Calculated properties

PET-MAD-S 1.6+D3(BJ) (machine-learned potential) gives monoclinic In₂AgNaS₄ (C2/m) (1 GPa) an average volume per atom of 20.0 Å^3/atom.

PBE gives monoclinic Mo₂ZrO₈ (C2/c) (ε_[100] = +1%, uniaxial) an average volume per atom of 13.5 Å^3/atom. In experiments on unstrained Mo2ZrO8 (C2/c), the volume is 13.00 Å³/atom (diffraction).